Calculated properties

compound & symmetry & system & method & remark & result & measured \\
\hline
Sr3N2 & Ia-3 & - & r2SCAN & - & calculated lowest direct bandgap 0.71 eV & - \\
barium disilicate & Cmce, orthorhombic & - & HSE06 & - & calculated lowest direct bandgap 5.90 eV & - \\
Na2SO3 & P-3 & - & HSE06 & - & calculated lowest direct bandgap 6.75 eV & - \\
CsBC2F8 & P21/m & - & HSE06 & - & calculated lowest direct bandgap 8.50 eV & - \\
CsSmO2 & P63/mmc, hexagonal & - & HSE06 & 4f levels left out & calculated lowest direct bandgap 4.36 eV & - \\
KNa2CuO2 & I4mm, tetragonal & without spin polarization & r2SCAN & - & calculated lowest direct bandgap 2.34 eV & - \\
ordered Mg0.25Cd0.75S & P-43m, cubic & - & HSE06 & - & calculated lowest direct bandgap 2.66 eV; calculated SOC-corrected band gap 2.63 eV & - \\
wolframite InTaO4 & P2/c & - & HSE06 & - & calculated lowest direct bandgap 5.53 eV & - \\
Cs3ScV2O8 & P-3m1, trigonal & - & HSE06 & - & calculated lowest direct bandgap 4.82 eV & - \\
BaLa2ZnS5 & I4/mcm, tetragonal & - & HSE06 & - & calculated lowest direct bandgap 2.29 eV; calculated SOC-corrected band gap 2.28 eV & - \\
double perovskite LiLa2MoO6 & - & - & HSE06 & - & calculated lowest direct bandgap 1.64 eV; D_calc 6.29 g/cm³; ΔE vs. competing phases 28 meV per atom & - \\
t-barium tetrafluorostannate & - & - & HSE06 & - & calculated lowest direct bandgap 4.51 eV & - \\
CuCdGaS3 & Cm, monoclinic & - & HSE06 & - & calculated lowest direct bandgap 1.46 eV; calculated SOC-corrected band gap 1.46 eV & - \\
CdZn4O5 & I-4m2 & - & HSE06 & - & calculated lowest direct bandgap 1.90 eV; D_calc 5.93 g/cm³; ΔE vs. competing phases 30 meV per atom & - \\
Ba3Y2O6 & I4/mmm, tetragonal & - & HSE06 & - & calculated lowest direct bandgap 3.99 eV; calculated SOC-corrected band gap 3.99 eV; D_calc 5.57 g/cm³; ΔE vs. competing phases 46 meV per atom & - \\
AgHgSbSe2 & P21/m & - & HSE06 & - & calculated lowest direct bandgap 0.74 eV & - \\
CuGa5Se8 & C2, monoclinic & - & HSE06 & - & calculated lowest direct bandgap 1.35 eV; calculated SOC-corrected band gap 1.30 eV & - \\
Hg2GeSe4 & I-4, tetragonal & - & HSE06 & - & calculated lowest direct bandgap 1.24 eV & band gap 1.17 eV (low-temperature tetragonal) \\
As2Te2S & R-3m, rhombohedral & - & HSE06 & - & calculated lowest direct bandgap 1.11 eV & - \\
cadmium silicon phosphide chalcopyrite & - & - & HSE06 & - & calculated lowest direct bandgap 2.02 eV; calculated SOC-corrected band gap 2.02 eV; D_calc 3.96 g/cm³; ΔE vs. competing phases -102 meV per atom & smallest direct gap 2.65 eV (298 K), band gap 2.2 eV, density 3.97 g/cm³ (298 K, pycnometry) \\
BaCd2O3 & Pmmn, orthorhombic & - & HSE06 & - & calculated lowest direct bandgap 2.55 eV; D_calc 7.08 g/cm³; ΔE vs. competing phases 14 meV per atom & - \\
TbBiO2Cl2 & P4/nmm, tetragonal & - & HSE06 & 4f levels left out & calculated lowest direct bandgap 4.64 eV; calculated SOC-corrected band gap 3.51 eV & - \\
Cs2GeI4 & I4/mmm & - & HSE06+D3 & - & calculated lowest direct bandgap 1.23 eV; calculated SOC-corrected band gap 1.09 eV; D_calc 4.51 g/cm³; ΔE vs. competing phases 9 meV per atom & - \\
Bi3Ga5O12 & Ia-3d & - & r2SCAN & - & calculated lowest direct bandgap 3.80 eV & - \\
ordered Hg0.2Cd0.8S & I-4, tetragonal & - & HSE06 & - & calculated lowest direct bandgap 1.77 eV; calculated SOC-corrected band gap 1.75 eV & - \\
silver molybdate & Fd-3m, cubic & - & HSE06 & - & calculated lowest direct bandgap 3.59 eV; calculated SOC-corrected band gap 3.51 eV & optical gap 3.38 eV (the highest of five samples, the lowest being 3.30 eV, at an unstated temperature, by diffuse reflectance, on a powder) \\
WSeS & P-3m1 & - & HSE06 & - & calculated lowest direct bandgap 2.10 eV & WSeS (alloy, P63/mmc): optical gap 1.77 eV (1 layer, micro-photoluminescence peak) \\
Ba2CaSi4B2O14 & I-42m & - & PBE0 & - & calculated lowest direct bandgap 7.44 eV; D_calc 3.62 g/cm³; ΔE vs. competing phases -16 meV per atom & - \\
CsTbCdTe3 & Cmcm, orthorhombic & - & HSE06+D3 & 4f levels left out & calculated lowest direct bandgap 2.15 eV; calculated SOC-corrected band gap 1.78 eV & - \\
Zn2TaN3 & Cmc21 & - & HSE06+D3 & - & calculated lowest direct bandgap 3.64 eV; calculated SOC-corrected band gap 3.55 eV; D_calc 7.93 g/cm³; ΔE vs. competing phases -53 meV per atom & Zn2TaN3 (alloy, P63mc): band gap 2.4 eV (film, UV-Vis absorption) \\
Sm2Ta2O7Cl2 & C2/m, monoclinic & - & HSE06 & 4f levels left out & calculated lowest direct bandgap 4.72 eV; calculated SOC-corrected band gap 4.60 eV & - \\
Mg2AsN3 & Cmc21, orthorhombic & - & HSE06 & - & calculated lowest direct bandgap 4.22 eV; calculated SOC-corrected band gap 4.10 eV & - \\